Formula; Space group; Case; Functional; Theoretical band gap Eg [eV]; expt.
tetragonal Tl2CdSnSe4; No. 121; at the r2SCAN+rVV10 geometry; evGW0; 1.63; band gap 1.39 eV (optical)
beta-CdTeO3; No. 62; at the r²SCAN equilibrium geometry; r²SCAN with spin-orbit coupling; 3.04; CdTeO3 (phase not stated): band gap 3.9 eV (direct)
monoclinic Rb3Ta2AsS11; No. 9; -; r²SCANh; 2.79; optical gap 2.21 eV (powder, electronic absorption spectroscopy)
α-CuN3; -; at the r²SCAN equilibrium geometry; GLLB-SC; 2.80; band gap 4.17 eV